First-principles data

- monoclinic NaP$_2$BiSe$_6$ [P2$_1$, monoclinic], biaxially strained by -1% in the (001) plane: PBE cell volume per atom 27 A^3/atom
- monoclinic Li$_2$ScYS$_4$ [C2/m, monoclinic]: r2SCAN cell volume per atom 19 A^3/atom
- orthorhombic TaNbMoP$_3$ [Amm2, orthorhombic], +2% uniaxial deformation along [100]: r2SCAN cell volume per atom 15 A^3/atom
- monoclinic ZnAl$_2$GeN$_4$ [Pm, monoclinic]: PBEsol cell volume per atom 11 A^3/atom
- CaC2-type LaC$_2$, at 8 GPa: r2SCAN+D4 cell volume per atom 16 A^3/atom [expt.: LaC2 (I4/mmm) at ambient pressure: volume = 16.95 Å³/atom (diffraction)]
- monoclinic Pd$_2$Ni$_2$GeSi$_3$ [Pm, monoclinic]: PBEsol cell volume per atom 14 A^3/atom
- monoclinic ordered Sc$_{0.8}$Al$_{0.2}$N [C2/m, monoclinic]: PET-MAD-S 1.6 (machine-learned potential) cell volume per atom 11 A^3/atom
- monoclinic Ta$_3$VSe$_{10}$ [Cm, monoclinic], biaxially strained by +1% in the (001) plane: PBE cell volume per atom 30 A^3/atom
- tetragonal Pd$_2$NI [P4$_2$, tetragonal]: PET-MAD-S 1.6 (machine-learned potential) cell volume per atom 22 A^3/atom
- orthorhombic WCo$_3$Si$_8$ [Cmmm, orthorhombic]: PBE cell volume per atom 14 A^3/atom
- cubic Na$_3$OCl [Pm$\bar{3}$m, cubic], biaxially strained by -1% in the (111) plane: PET-OMAD-S (machine-learned potential) cell volume per atom 18 A^3/atom [expt.: unstrained Na3OCl (Pm-3m): volume = 18.18 Å³/atom (diffraction)]
- orthorhombic CoCuSi$_2$ [Pmn2$_1$, orthorhombic], biaxially strained by -0.75% in the (100) plane: MACE-MPA-0 (machine-learned potential) cell volume per atom 12 A^3/atom
- cubic BaTiO3 [Pm-3m], -3% uniaxial strain along [111]: PBEsol cell volume per atom 12 A^3/atom [expt.: unstrained BaTiO3 (Pm-3m): volume = 12.89 Å³/atom (diffraction)]
- tetragonal PbO: rev-vdW-DF2 cell volume per atom 20 A^3/atom [expt.: volume = 19.68 Å³/atom (77 K, diffraction)]
- tetragonal BaSrOSe [P4/mmm, tetragonal], at 2 GPa: MS2 cell volume per atom 26 A^3/atom
- Ag3Cu3Ga2 [P-6m2]: MACE-MPA-0 (machine-learned potential) cell volume per atom 15 A^3/atom
- fluorite HfH2 [Fm-3m]: LDA cell volume per atom 8 A^3/atom [expt.: HfH2 (I4/mmm): volume = 8.79 Å³/atom (diffraction)]
- tetragonal SiF$_4$ [I4/mmm, tetragonal], at 2 GPa: r2SCAN+D3(BJ) (remark: doubtful) cell volume per atom 10 A^3/atom [expt.: SiF4 (I-43m) at ambient pressure: volume = 15.83 Å³/atom (diffraction)]
- hexagonal Ti$_3$C$_2$Ge [P6$_3$/mmc, hexagonal]: PET-OMat-S (machine-learned potential) cell volume per atom 12 A^3/atom
- cubic WSi$_2$ [Fm$\bar{3}$m, cubic]: PBEsol cell volume per atom 17 A^3/atom [expt.: WSi2 (I4/mmm): volume = 13.48 Å³/atom (diffraction)]
- orthorhombic ordered W$_{0.25}$Mo$_{0.75}$S$_2$ [Imm2, orthorhombic], biaxially strained by -1.5% in the (010) plane: MACE-MPA-0+D3(BJ) (machine-learned potential) cell volume per atom 17 A^3/atom
- orthorhombic ZrTi$_2$VSi$_4$ [Pmmm, orthorhombic], at 6 GPa: r2SCAN cell volume per atom 14 A^3/atom
- tetragonal Hf$_2$TiSiO$_8$ [I$\bar{4}$m2, tetragonal]: LAK cell volume per atom 12 A^3/atom
- tetragonal CoNi$_3$Si$_8$ [P4/mmm, tetragonal]: SevenNet-l3i5 (machine-learned potential) cell volume per atom 13 A^3/atom